VRh [Pm-3m]; DFT-HSE06; volume 14.1 Å³ per atom [measured: VRh (P4/mmm): volume = 13.58 Å³/atom (diffraction)]
ZrRh2Au [P4/mmm]; HSE12s; volume 15.7 Å³ per atom
Ba2MnH7 [Cm]; MS-B86bl; volume 13.5 Å³ per atom
Ba2BiSbO6 [R-3], +1% biaxial strain in the (0001) plane; PBEsol+D3(BJ); volume 15.8 Å³ per atom [measured: unstrained Ba2BiSbO6 (R-3): volume = 15.66 Å³/atom (diffraction)]
ordered Mg0.5Cd0.5Se [R3m], -1.2% uniaxial strain along [0001]; DFT-PBEsol; volume 27.0 Å³ per atom
HfSc3Ti4P4 [I4mm]; r2SCAN+SOC; volume 16.4 Å³ per atom
ordered Mg0.5Zn1.5Cu [P6/mmm]; DFT-HSE06; volume 15.4 Å³ per atom
MgHfIrZn [F-43m]; DFT-r2SCAN; volume 16.5 Å³ per atom
Hf2MoVN2 [Pm]; DFT-r2SCAN; volume 13.1 Å³ per atom
TiTa2Ru5Al2 [P4/mmm]; SOGGA; volume 14.3 Å³ per atom
Hg7S2Se2Te3 [R3m]; SG4; volume 30.3 Å³ per atom
ordered AlAs0.2Sb0.8 [R3m], at 1 GPa; PET-MAD-S 1.6 (machine-learned potential); volume 27.7 Å³ per atom
RbNaZnF6 [P312]; WC; volume 17.8 Å³ per atom
Rb2AuCuSe2 [C2/m]; rev-vdW-DF2; volume 34.5 Å³ per atom
Cu2HgSiSe4 [I-42m], -3% biaxial strain in the (001) plane; DFT-r2SCAN; volume 22.0 Å³ per atom
LaO2 [I4/mmm]; DFT-HSE06; volume 13.5 Å³ per atom